{"formula": "Mn2FeNi", "sg": "P4/mmm", "xc": "MACE-MPA-0 (machine-learned potential)", "frequency of the lowest Γ-point optical mode (negative values denote imaginary frequencies) [cm^-1]": 104.5}
{"formula": "Fe3Ge", "sg": "Pm-3m", "xc": "RPBE", "mean atomic volume [A^3/atom]": 12.5, "experiment": "Fe3Ge (P63/mmc): volume = 12.21 Å³/atom (diffraction)"}
{"formula": "Al3NSb2", "sg": "P3m1", "case": "-1.2% biaxial strain parallel to (0001)", "xc": "PBEsol+D3(BJ)", "density of states at the Fermi level [states/eV per atom]": 0.261}
{"formula": "ordered W0.25Mo0.75S2", "sg": "P-6m2", "case": "-0.75% uniaxial strain parallel to [11-20]", "xc": "PBE+D3(BJ)", "hole effective mass m_h* harmonically averaged over directions [m_0]": 0.731, "strain energy per atom [meV atom⁻¹]": 0.723, "uniaxial stress (tension positive) [GPa]": -1.668}
{"formula": "PbSe", "case": "sheet", "xc": "rev-vdW-DF2", "electron affinity χ [eV]": 3.32}
{"formula": "Ta2Re2SeTe7", "sg": "P3m1", "xc": "r²SCAN+rVV10", "formation enthalpy [eV/atom]": -0.14}
{"formula": "Ir2B3", "sg": "C2/m", "case": "-1.5% uniaxial strain parallel to [001]", "xc": "DFT-r2SCAN", "unit cell dimension a [Å]": 10.47, "lattice parameter b [Å]": 3.188, "c-axis lattice parameter [Å]": 6.050, "calculated density [g cm⁻³]": 13.71, "average nearest-neighbor distance [Å]": 2.014, "minimum distance from B to its nearest neighbors [Å]": 1.835}
{"formula": "HfZrCN", "sg": "R3m", "xc": "DFT-PBE", "remark": "doubtful: it includes the strain energy of another functional's geometry", "formation enthalpy [eV/atom]": -1.40}
{"formula": "silver thioarsenite", "sg": "R3c", "xc": "MS2", "theoretical bandgap energy [eV]": 1.26, "experiment": "band gap = 2.0 eV (approximate)"}
{"formula": "LiNbO3-type ferrous titanate", "case": "in the MnTiO3 lattice", "xc": "DFT-PBEsol", "net magnetic moment μ [Bohr magnetons per atom]": 0.00}
{"formula": "LaCu2", "sg": "P6/mmm", "xc": "DFT-PBE", "DOS near E_F (about ±0.2 eV) [states/eV per atom]": 0.630, "Fermi-surface average of v_F [10⁵ m/s]": 5.324}
{"formula": "ordered GaSe0.5S0.5", "case": "2D sheet", "xc": "DFT-PBEsol", "formation enthalpy [eV/atom]": -0.59}
{"formula": "LaYTe6", "sg": "Amm2", "case": "+1.6% biaxial strain parallel to (001)", "xc": "DFT-PBE", "theoretical bandgap energy [eV]": 0.00}
{"formula": "L12 Pt3Sn", "sg": "Pm-3m", "case": "at 6 GPa", "xc": "DFT-PBEsol", "mean atomic volume [A^3/atom]": 15.8, "experiment": "Pt3Sn (Pm-3m) at ambient pressure: volume = 16.00 Å³/atom (diffraction)"}
{"formula": "ordered Sn0.1Si0.4Ge0.5", "sg": "I-4m2", "case": "+2% uniaxial strain parallel to [001]", "xc": "DFT-PBE", "mean atomic volume [A^3/atom]": 23.7}
{"formula": "zincblende gallium(III) phosphide", "sg": "F-43m", "xc": "HSE06@PBE", "theoretical bandgap energy [eV]": 2.26, "experiment": "band gap = 2.35 eV (sphalerite, 298 K)"}
{"formula": "V3Cu3B", "sg": "Fd-3m", "xc": "DFT-PBE", "unit cell dimension a [Å]": 11.09}
{"formula": "Cu2PbO2", "sg": "C2/c", "case": "+1.12% shear deformation between [001] and [010]", "xc": "DFT-r2SCAN", "strain energy per atom [meV atom⁻¹]": 0.132, "shear stress τ [GPa]": 0.240}
{"formula": "ordered GaTe0.25Se0.75", "sg": "P-3m1", "case": "P-3m1-type order, 17% pairs of dissimilar atoms", "xc": "rev-vdW-DF2", "theoretical E_g (direct) [eV]": 0.301}
{"formula": "RbBr", "sg": "Pm-3m", "case": "+2.25% shear strain between [001] and [110]", "xc": "DFT (LDA)", "remark": "without LO-TO splitting", "maximum zone-center phonon frequency (no LO-TO splitting) [cm^-1]": 96, "experiment": "RbBr (Fm-3m): highest zone-centre phonon = 88 cm⁻¹ (film, far-infrared transmission)"}
{"formula": "ordered Sn1.5Si1.5N4", "sg": "C2", "xc": "SevenNet-0 (machine-learned potential)", "formation enthalpy [eV/atom]": -0.34}
{"formula": "antimony(III) telluride", "case": "2D sheet", "xc": "PBE+D4", "formation enthalpy [eV/atom]": -0.03}
{"formula": "AuSbV2O7", "sg": "C2", "case": "+1.5% biaxial strain in the (001) plane", "xc": "DFT-PBEsol", "unit cell dimension a [Å]": 7.461, "lattice parameter b [Å]": 8.854, "c-axis lattice parameter [Å]": 5.171, "calculated density [g cm⁻³]": 5.321, "average nearest-neighbor distance [Å]": 1.766, "minimum distance from Au to its nearest neighbors [Å]": 2.010}
{"formula": "ScCoSi", "sg": "Pnma", "xc": "DFT (LDA)", "mean atomic volume [A^3/atom]": 13.8}